DFT results

Within GGA-PBEsol, B2 MnPt [Pm-3m, cubic] (remark: not the ground state) is found to have a volume per atom of 15 Å^3/atom. In experiments on MnPt (P4/mmm), the volume is 14.66 Å³/atom (diffraction).
Within GGA-PBE, La2RuAlO6 [P4/mmm] is found to have a volume per atom of 12 Å^3/atom.
Within PET-MAD-S 1.6 (machine-learned potential), Ga2InP3 [Imm2, orthorhombic] ((001) in-plane biaxial strain of +1%) is found to have a volume per atom of 22 Å^3/atom.
Within GGA-PBEsol, BiO2Y2 [I4/mmm, tetragonal] is found to have a volume per atom of 20 Å^3/atom.
HfZrN2 [P4/mmm] (-3% biaxial strain in the (001) plane) was studied in GGA-PBEsol, where its volume per atom equals 11 Å^3/atom.
BiK2O6Ta [Fm-3m, cubic] was studied in r²SCAN, where its volume per atom equals 13 Å^3/atom.
Within GGA-PBEsol, silver chromium disulfide (AgCrS2) [R3m, rhombohedral] ((0001) in-plane biaxial strain of +2%) is found to have a volume per atom of 18 Å^3/atom. Experimentally, unstrained AgCrS2 (R3m) has a volume of 18.11 Å³/atom (diffraction).
Within GGA-PBEsol, InN7Sc3Y3 [R3m, rhombohedral] ((0001) in-plane biaxial strain of -0.75%) is found to have a volume per atom of 13 Å^3/atom.
Within GGA-PBEsol, niobium nitride (NbN) [Fm-3m, cubic] is found to have a volume per atom of 10 Å^3/atom. In experiments on NbN (Fm-3m), the volume is 10.52 Å³/atom (diffraction).
Hf2S3Se3Ti [Cm, monoclinic] ((001) in-plane biaxial strain of +1.5%) was studied in PET-MAD-S 1.6+D3(BJ) (machine-learned potential), where its volume per atom equals 23 Å^3/atom.
Within GGA-PBEsol, SnSi9 [I-4m2] is found to have a volume per atom of 21 Å^3/atom.
Within GFN1-xTB (tight binding), GeSi3 [P-6m2, hexagonal] is found to have a volume per atom of 23 Å^3/atom.
Within optB88-vdW, HfPtS4 [P2/m, monoclinic] is found to have a volume per atom of 21 Å^3/atom.
Within DFT-LDA, Ag2AsBiS6Sn [P312, trigonal] is found to have a volume per atom of 21 Å^3/atom.
Se4TiZr [I-4m2, tetragonal] was studied in DFT-LDA, where its volume per atom equals 23 Å^3/atom. In experiments on Se4TiZr (P2/m), the volume is 23.13 Å³/atom (diffraction).
GaNbO2Se2 [Cmmm] was studied in GGA-PBEsol, where its volume per atom equals 16 Å^3/atom.
La2LuO6Y [P3m1, trigonal] (uniaxial strain ∥ [11-20]: +0.5%) was studied in GGA-PBE, where its volume per atom equals 15 Å^3/atom.
Within PET-OMAD-S (machine-learned potential), NbSi5Ta2Ti2 [R3m, rhombohedral] is found to have a volume per atom of 16 Å^3/atom.
Within GGA-PBE, silver (Ag) [Fm-3m, cubic] is found to have a volume per atom of 18 Å^3/atom. Measurements on Ag (Fm-3m) find a volume of 16.87 Å³/atom (diffraction).
Within PET-OMAD-S (machine-learned potential), O12Sr4Ti3Zr [Pmmm, orthorhombic] (at a pressure of 2 GPa) is found to have a volume per atom of 12 Å^3/atom.
Within PET-OMat-S (machine-learned potential), GeIrNi2Si2 [Pm, monoclinic] is found to have a volume per atom of 13 Å^3/atom.
CdPbSSe [Pmm2] was studied in DFT-LDA, where its volume per atom equals 30 Å^3/atom.
titanium dioxide (TiO2) [P42/nmc, tetragonal] was studied in LAK, where its volume per atom equals 10 Å^3/atom. Experiment gives TiO2 (P42/mnm) a volume of 10.38 Å³/atom (diffraction).
Within MACE-MPA-0 (machine-learned potential), Fe2Ni9Pt [P4/mmm, tetragonal] ((001) in-plane biaxial strain of +2%) is found to have a volume per atom of 12 Å^3/atom.